Formula; Space group; Case; measured; Method; Remark; Result
cubic BaZrO3; Pm-3m; -; Poisson's ratio = 0.31, Debye temperature = 544 K (from elastic constants, ultrasonic pulse echo); PBEsol+U; -; "Poisson's ratio νH in the Hill approximation 0.250; longitudinal acoustic velocity (polycrystalline average) 6.837 km s⁻¹; polycrystalline shear wave velocity 3.949 km s⁻¹; θD from the mean sound velocity 533.9 K"
Al3Co2Fe3; R3m, no. 160; at 6 GPa; -; MACE-MPA-0 (machine-learned potential); -; volume 11.4 Å³/atom
Al2B4N3As3; Amm2, no. 38; -; -; r²SCAN+D3(BJ); -; enthalpy of formation -0.20 eV/atom
Ru2NbV3; P4/mmm, no. 123; on the lattice of V3NbFe2; -; LDA; -; density of states N(E) averaged over approximately EF ± 0.2 eV 0.965 states/eV per atom
ordered TlCd0.5Zn0.5F3; Fm-3m, no. 225; -; -; PET-MAD-S 1.6 (machine-learned potential); -; enthalpy of formation -2.34 eV/atom
Ga2HgS2Se2; P1, no. 1; -; -; PBEsol+D3; doubtful: it includes the strain energy of another functional's geometry; enthalpy of formation -0.57 eV/atom
Au6GdSi2; P4/mmm, no. 123; -; -; r²SCAN; doubtful; density of states N(E) averaged over approximately EF ± 0.2 eV 0.307 states/eV per atom
Sc5RhAu4; P4/mmm; -; -; HSE06; doubtful: it includes the strain energy of another functional's geometry; enthalpy of formation -0.93 eV/atom